Simulation summary

According to MACE-MPA-0 (machine-learned potential), Cu2CoLa6Ba3 [P-31c, no. 163] has a volume of 38 Å³ per atom. According to PET-MAD-S 1.6 (machine-learned potential), Mo3Ta4 [I4/mmm, no. 139] has a volume of 17 Å³ per atom. According to SevenNet-0 (machine-learned potential), Co3MnLa2P4 [P-4m2, no. 115] has a volume of 15 Å³ per atom. At the PBEsol level, tetragonal La327 (remark: doubtful) shows a volume of 12 Å³ per atom. In experiments on La3Ni2O7 (Cmcm), the volume is 12.56 Å³/atom (diffraction). At the rigid-ion Morse (force field) level, Sr2Sc2O5 [P4/mmm] (-0.75% biaxial strain in the (100) plane) shows a volume of 15 Å³ per atom. According to PBEsol, ZrHfCd2N4 [Imma, no. 74] (Imma atomic arrangement with 62% mixed pairs) has a volume of 12 Å³ per atom. According to HSE06, VFeSc2O6 [R3, no. 146] has a volume of 11 Å³ per atom. According to r2SCAN, Mo2Pt3 [P3m1] (at 12 GPa) has a volume of 15 Å³ per atom. At the PET-OMat-S (machine-learned potential) level, PbSnHg2Se4 [R3m] shows a volume of 27 Å³ per atom. At the PBEsol level, Rh3Mn2P [P-3m1, no. 164] shows a volume of 13 Å³ per atom. At the HSE06+D3 level, C16H8F6O6S2 [P-1, no. 2] (3 GPa) shows a volume of 10 Å³ per atom. When C16H8F6O6S2 (P-1) at ambient pressure is measured, the volume is 11.34 Å³/atom (100 K, diffraction). At the rev-vdW-DF2 level, O2BrF [Cc, no. 9] (1 GPa) shows a volume of 15 Å³ per atom. According to rigid-ion Morse (force field), LiNbO3-type zinc metastannate [R3c, no. 161] ((11-20) plane strained biaxially by +0.75%) has a volume of 11 Å³ per atom. At the PET-OMat-S (machine-learned potential) level, wolframite nickel tungstate (ε_[010] = +4.5%, uniaxial) shows a volume of 11 Å³ per atom. As measured, unstrained NiWO4 (P2/c) has a volume of 10.65 Å³/atom (diffraction). According to r2SCAN+SOC, NbBaP2 [R-3m, no. 166] has a volume of 23 Å³ per atom. At the MACE-MPA-0 (machine-learned potential) level, TlCu3S6 [Cmmm, no. 65] shows a volume of 19 Å³ per atom.